Task: estimate the v2-sregTM result for the (100) surface of SrAg4 (space group I4/mmm) (8.6 Å film).
Answer: work function Φ 3.4 eV

Q: What does HSE give for La2MoO6 (space group P2_1/c)?
A: The calculated maximum bandgap in the neighbourhood of the Fermi energy is 3.925 eV and the calculated energy gap between occupied and unoccupied states is 3.925 eV.
Experimentally, La2MoO6 (I-42m) has a band gap of 3.65 eV (powder, absorption edge from reflection spectrum).

Q: What does PET-MAD-S 1.6 (machine-learned potential) give for the WHg2TlF6 (010) surface (space group Immm) (7.8 Å thick)?
A: The surface energy per unit area is 0.1 J/m2.

Q: What does r²SCAN give for AlB2-type niobium diboride?
A: The density of states within about 0.4 eV of the Fermi energy is 0.305 states/eV per atom.

Q: What does r²SCAN give for the (11-20) surface of RuCo2Ag (space group P3m1) (5.3 Å film)?
A: The work function Φ is 4.3 eV.

Q: What does r²SCAN+SOC give for F substituting for O (next to 2 Ti and 1 W) in WTiO4 (space group I-4m2) (25% F)?
A: The density of states within about 0.4 eV of the Fermi energy is 0.302 states/eV per atom.

Task: estimate the GGA-PBEsol result for a substitutional Au impurity at the In site in 3R-silver indium oxide (1 in every 7 substituted) (remark: doubtful).
Answer: calculated maximum bandgap in the neighbourhood of the Fermi energy 0.313 eV
Experiment gives undoped AgInO2 (R-3m) an optical gap of 1.9 eV (optical onset).

Task: estimate the vdW-DF-cx result for the Cr3Rh7 (110) surface (space group C2/m) (14.4 Å thick) (remark: not the ground state).
Answer: density of states within about 0.2 eV of the Fermi energy 1.147 states/eV per atom, DOS spin polarization near EF 31.76 % and highest spin moment of any atom 2.755 Bohr magnetons

Task: estimate the SOGGA result for neutral Cu in an interstitial position in KVS2O8 (space group C2/m) (36-site supercell).
Answer: M_tot per cell 7 Bohr magnetons and highest spin moment of any atom 2.192 Bohr magnetons

Task: estimate the r²SCAN result for a substitutional Hf impurity at the Sc site in Y3ScO6 (space group Cmc2_1) (1 in every 4 substituted).
Answer: substitution energy 2.0 eV

Task: estimate the HISS result for the SrMg2As2 (11-20) surface (space group P-3m1) (17.6 Å thick) (remark: doubtful: it includes the strain energy of another functional's geometry).
Answer: surface energy per unit area 0.9 J/m2

Task: estimate the HSE result for a neutral S-site vacancy (site 2 of 4) in a sheet of Hf3PtS8 (36-atom simulation cell, with respect to the elemental phases) (remark: doubtful: it includes the strain energy of another functional's geometry).
Answer: formation energy E_f 2.7 eV

Task: estimate the r²SCAN+SOC result for Li substituting for Hg (site 6 of 7) in Hg7Se3Te4 (space group Cm) (1 in 21) (remark: doubtful: it includes the strain energy of another functional's geometry).
Answer: substitution energy -1.3 eV

Q: What does r²SCAN give for the CaPdAuGa2 (100) surface (space group P4/nmm) (4.2 Å thick)?
A: The calculated E_gap is 0.0 eV.

Q: What does r²SCAN+SOC give for the TiNb2C (10-10) surface (space group P6_3/mmc) (10.6 Å thick)?
A: The work function Φ is 3.4 eV.

Task: estimate the r²SCAN result for the BaRuIrGe2 (100) surface (space group I-4m2) (8.5 Å thick).
Answer: electron affinity χ 3.8 eV

Q: What does DFT-LDA give for RhCoP (space group P4/nmm)?
A: The density of states within about 0.4 eV of the Fermi energy is 0.868 states/eV per atom.

Q: What does HSE give for a neutral Au-site vacancy in La2AuZnSi2 (space group P-6m2) (24-atom simulation cell, with respect to the elemental phases) (remark: doubtful: it includes the strain energy of another functional's geometry)?
A: The formation energy E_f is 2.2 eV.

Q: What does r²SCAN+rVV10 give for a substitutional P impurity at the Ge site in Sc2GeTe (space group P6_3/mmc) (1 in every 8 substituted) (remark: doubtful: it includes the strain energy of another functional's geometry)?
A: The substitution energy is -1.7 eV.

Q: What does HSE give for a neutral N-site vacancy in Ca3GaN (space group Pm-3m) (35-atom simulation cell, with respect to the elemental phases) (remark: doubtful: it includes the strain energy of another functional's geometry)?
A: The formation energy E_f is 1.3 eV.

Task: estimate the rVV10 result for a 2D sheet of CdZn2Se3 (space group P2_1/m) (1-layer-thick film).
Answer: ionization potential (IP) 6.0 eV

Q: What does GGA-PBEsol give for V3SiC (space group Cmcm)?
A: The density of states within about 0.2 eV of the Fermi energy is 0.614 states/eV per atom, the GH is 124.2 GPa, the E_Hill is 315.8 GPa, the polycrystalline Poisson's ratio ν (Hill average) is 0.272, the longitudinal sound speed in the polycrystalline material is 8.355 km/s and the polycrystalline transverse sound velocity is 4.677 km/s.

Q: What does HISS give for a substitutional Mo impurity at the W site (site 2 of 4) in W4Ni3 (space group P1) (1 in every 16 substituted)?
A: The density of states within about 0.4 eV of the Fermi energy is 0.557 states/eV per atom.

Q: What does PET-OMat-S (machine-learned potential) give for ScNaV2O7 (space group C2)?
A: The atomic volume is 14 Å³ per atom.

Q: What does PBEsol+DMFT give for Au substituting for Fe in Cr3Fe3GeAs2 (space group P31m) (1 in 9)?
A: The maximum dynamically screened moment of a d shell in the paramagnetic state is 2.931 Bohr magnetons and the maximum equal-time d-shell moment is 3.319 Bohr magnetons.

Q: What does rev-vdW-DF2 give for Be substituting for Sb (site 2 of 3) in SbTe (space group P-3m1) (1 in 18)?
A: The calculated energy gap between occupied and unoccupied states is 0.000 eV.

Q: What does SevenNet-0 (machine-learned potential) give for the (100) surface of TaCo2Ni (space group I-4m2) (9.0 Å film)?
A: The surface energy per unit area is 2.1 J/m2.

Q: What does HSE give for the Pd2InSb (010) surface (space group P2_1/c) (9.4 Å thick)?
A: The calculated E_gap is 0.0 eV.

Q: What does r²SCAN give for a (110)-oriented slab of ErPd2Sn (~9 Å thick, outermost Er replaced by Y) (remark: doubtful)?
A: The density of states within about 0.2 eV of the Fermi energy is 0.846 states/eV per atom and the DOS spin polarization near EF is -32.90 %.

Q: What does SG4 give for Al5As4Sb (space group Imm2)?
A: The calculated maximum bandgap in the neighbourhood of the Fermi energy is 0.686 eV and the calculated energy gap between occupied and unoccupied states is 0.686 eV.

Q: What does MVS give for CuTa2O6 (space group P-1)?
A: The highest spin moment of any atom is 0.675 Bohr magnetons.

Q: What does r²SCAN give for a substitutional Ag impurity at the Ti site in antiferrodistortive strontium titanate (1 in every 8 substituted) (remark: doubtful)?
A: The M_tot per cell is 0.111 Bohr magnetons and the highest spin moment of any atom is 0.044 Bohr magnetons.